ruthenium disulfide (RuS$_2$) (P-3m1)
functional: r2SCAN
magnetization M: 0.4 μ_B/atom

Cr1 Mo2 N4 Ti1 (P2/m)
functional: PBEsol
magnetization M: 0.0 μ_B/atom

O14 Tl3 V5 (P31m)
functional: r2SCAN
magnetization M: 0.0 μ_B/atom

MoVS4 (P-6m2), +3% biaxial strain in the (0001) plane
functional: LDA
magnetization M: 0.1 μ_B/atom

Fe5 W3 (Im-3m)
functional: AM05
magnetization M: 1.1 μ_B/atom

O6 Ru1 Sr2 Zr1 (I4/m)
functional: SCAN
magnetization M: 0.0 μ_B/atom

B2 GdRh, at 4 GPa
functional: PBE
magnetization M: 3.5 μ_B/atom
lab value: GdRh (phase not stated) at ambient pressure: saturation moment per atom = 3.3 μB (4.2 K)

B8 C4 La1 Nd1 (I4/mmm)
functional: LDA
remark: not the ground state
magnetization M: 0.2 μ_B/atom

Cr1 Hf2 N4 Ti1 (P2/m), (100) plane strained biaxially by +3%, remaining dimensions unchanged
functional: r2SCAN+rVV10
magnetization M: 0.3 μ_B/atom

cubic PbVO$_3$, ferromagnetic (111) sheets with alternating magnetization
functional: HSE03
magnetization M: 0.0 μ_B/atom

Ca4 Fe6 O13 (Fmm2)
functional: r2SCAN
magnetization M: 0.0 μ_B/atom

Ge1 Mn3 (P6$_3$/mmc)
functional: PBEsol
magnetization M: 1.1 μ_B/atom
lab value: Ge1 Mn3 (D0_22, I4/mmm): saturation moment per atom = 0.23 μB (298 K, composition Mn3.4Ge)

Hf1 S6 Ta1 V1 (P3m1)
functional: LDA
magnetization M: 0.1 μ_B/atom

Co1 Fe1 Ni1 (P3m1), cell parameters taken from FeCoPd
functional: PBEsol
magnetization M: 1.7 μ_B/atom
lab value: unstrained Fe0.3333Co0.3333Ni0.3333 (alloy, Fm-3m): saturation moment per atom = 1.7 μB (5 K, SQUID magnetometry)

C1 Cr1 N2 Nb2 (Immm), (001) plane strained biaxially by +3.6%, remaining dimensions unchanged
functional: PBEsol
magnetization M: 0.4 μ_B/atom

Au1 Mn4 Zn3 (P4/mmm)
functional: PBE
magnetization M: 1.7 μ_B/atom

Cd5MnS5Se (P3m1), at 0.5 GPa
functional: PBE
magnetization M: 0.4 μ_B/atom

Heusler Ni$_2$FeSi (Fm-3m)
functional: PBEsol
magnetization M: 0.7 μ_B/atom

MnVAs2Br2 (Pm), at 1.5 GPa
functional: LDA
magnetization M: 0.5 μ_B/atom

Co1 Mn1 S2 (R-3m), -1% [0001] uniaxial strain
functional: PBEsol
magnetization M: 1.1 μ_B/atom

Fe1 P2 Ta1 (Pnma)
functional: PBE
magnetization M: 0.0 μ_B/atom

chromium thiophosphate (CrPS$_4$), sheet
functional: PBE+U
magnetization M: 0.5 μ_B/atom

Ba4 Cr5 O14 Sr1 (P-3m1)
functional: r2SCAN
magnetization M: 0.0 μ_B/atom

Hg2 O9 V2 Zn2 (P-3c1)
functional: PBE+U
magnetization M: 0.0 μ_B/atom